Calculated properties

## BaNi₃Zn₂ (P6/mmm), neutral interstitial Ne (Neᵢ), vs. pure elements, 36 atoms/cell
PET-MAD-S 1.6 (machine-learned potential) results
defect formation enthalpy ΔHf: 1.80 eV

## ordered TiNi₆Al₀.₅Ga₀.₅ (I4/mmm)
PET-OMat-S (machine-learned potential) results
K0: 186 GPa

## MnAl, (100) film, about 8 Å thick (on the ordered crystal's own axes), with Ga for the outermost Al
optB86b-vdW+SOC results
calculated E_gap: 0.00 eV

## NiCu₂Sn₄ (C2/m), (0 0 1) facet, 10.3 Å thick
DFT (LDA) results
surface energy σ: 0.84 J m-2

## ordered W₀.₅Mo₀.₅Al₅ (P312)
DFT (r2SCAN) results
DOS within ~0.4 eV of EF: 0.179 states/eV per atom

## Ni₃CuAl₂ (P4/mmm)
DFT (PBEsol) results
average volume per atom: 11.4 Å^3/atom

## Heusler Ni₂CuSb, neutral missing Cu atom (VCu), vs. pure elements, 32 atoms/cell
hybrid DFT (HSE06) results
remark: doubtful: it includes the strain energy of another functional's geometry
defect formation enthalpy ΔHf: 0.55 eV

## SrPd₂Al (Pmmn)
PET-MAD-S 1.6 (machine-learned potential) results
formation enthalpy: -0.78 eV per atom

## HfIrRh2 (P4/mmm), neutral O interstitial, 32-atom cell
HISS results
DOS within ~0.4 eV of EF: 0.408 states/eV per atom

## TiRhAs (F-43m)
SCAN+rVV10 results
electron effective mass: 0.62 m_e

## LuPo (lutetium polonide) (Fm-3m)
PET-MAD-S 1.6 (machine-learned potential) results
average volume per atom: 29.9 Å^3/atom
lab value: volume = 29.20 Å³/atom (diffraction)

## NbMnRh₆ (P4/mmm), neutral missing Mn atom (VMn), vs. pure elements, 32 atoms/cell
SevenNet-0 (machine-learned potential) results
defect formation enthalpy ΔHf: 1.76 eV

## BaAl₂Te₄ (P4/nbm), (1 0 0) facet, 4.2 Å thick
BEEF-vdW results
electron affinity χ: 3.42 eV

## ordered Hf₀.₅Zr₂.₅C₂ (C2/m), (1 0 0) facet, 6.9 Å thick
hybrid DFT (HSE06) results
calculated E_gap: 0.00 eV

## NbAuAl (I4mm)
PET-MAD-S 1.6 (machine-learned potential) results
G_Hill: 52.62 GPa
Young's modulus (Voigt–Reuss–Hill average): 141.0 GPa
C11: 238.9 GPa
C12: 95.56 GPa
C13: 122.4 GPa
C33: 169.0 GPa

## AgCdAlTe₃ (Cm), (0 1 0) facet, 6.6 Å thick
HISS+SOC results
remark: doubtful: it includes the strain energy of another functional's geometry
surface energy σ: 0.30 J m-2

## ordered ZnS₀.₇₅Se₀.₂₅ (Pmc2₁), Ga atom occupying a Zn lattice site (GaZn) (site 2 of 4), on 1 of 16 sublattice sites
DFT (r2SCAN) results
substitutional energy: 1.81 eV

## ordered Cu₂ZnSn₀.₅Ge₀.₅Se₄ (C2)
DFT (PBEsol) results
energy of mixing ΔE_mix (reference states: Cu₂ZnSnSe₄ and Cu₂ZnGeSe₄, both in space group I-4): 3.146 meV/atom

## Mn₂Bi₃, (0001)-cut slab, thickness of about 9 Å, with substitution of the outermost Mn by Re
AM05 results
work function: 3.52 eV

## GaB₄As₅ (Imm2), (1 0 0) facet, 5.2 Å thick
PBEsol+D3(BJ) results
remark: doubtful: it includes the strain energy of another functional's geometry
surface energy σ: 1.60 J m-2

## Ca₂GaGeAs (P2₁/m), (0 1 0) facet, 8.3 Å thick
TM results
ionization potential: 3.72 eV

## NbMnAu₂ (P4/mmm), neutral native Nb interstitial (Nbᵢ), periodic cell with 32 atoms
DFT (r2SCAN) results
DOS within ~0.4 eV of EF: 0.619 states/eV per atom
spin polarization around the Fermi energy: -2.31 %
total magnetic moment per cell: 2.473 Bohr magnetons
maximum atom-resolved spin moment: 4.017 Bohr magnetons

## FrNa2SbS4 (I-42m)
HISS results
calculated E_gap: 4.00 eV

## RbCu2I3 (Pnma), Sr substituting for Rb, 1 in 8
hybrid DFT (HSE06) results
calculated largest energy gap near the Fermi level: 3.214 eV
calculated highest occupied to lowest unoccupied eigenvalue gap: 0.000 eV

## Mg₃MnSn₂Br₁₈ (P-1)
MACE-MPA-0 (machine-learned potential) results
polycrystalline transverse sound velocity: 1.652 km/s
elastic Debye temperature θD: 176.2 K

## Cr₅Ir (P4/mmm), (1 1 0) facet, 4.0 Å thick
SOGGA results
DOS within ~0.2 eV of EF: 1.174 states/eV per atom
maximum atom-resolved spin moment: 0.003 Bohr magnetons

## Mg₃CuAl₃Ge₂ (P-62m), (10-10) facet, 5.8 Å thick
DFT (LDA) results
remark: doubtful: it includes the strain energy of another functional's geometry
surface energy σ: 1.09 J m-2

## SrMnTeO₆ (P312), (11-20) facet, 7.6 Å thick
r2SCAN+rVV10 results
electron affinity χ: 4.79 eV

## NaSr₂LaS₄ (P2/m)
BLYP results
calculated largest energy gap near the Fermi level: 1.723 eV
calculated highest occupied to lowest unoccupied eigenvalue gap: 1.723 eV

## ordered GaTe₀.₃₇₅Se₀.₆₂₅ (P3m1)
rev-vdW-DF2 results
formation enthalpy: -0.45 eV per atom

## L12 Pt3Ag (Pm-3m), Y substituting for Ag, 1 in 8
DFT (PBEsol) results
substitutional energy: -3.71 eV

## rutile VO2 (P42/mnm), Sc substituting for V, 1 in 8
DFT (r2SCAN) results
DOS within ~0.4 eV of EF: 0.374 states/eV per atom
spin polarization around the Fermi energy: 99.00 %
total magnetic moment per cell: 6 Bohr magnetons
maximum atom-resolved spin moment: 1.099 Bohr magnetons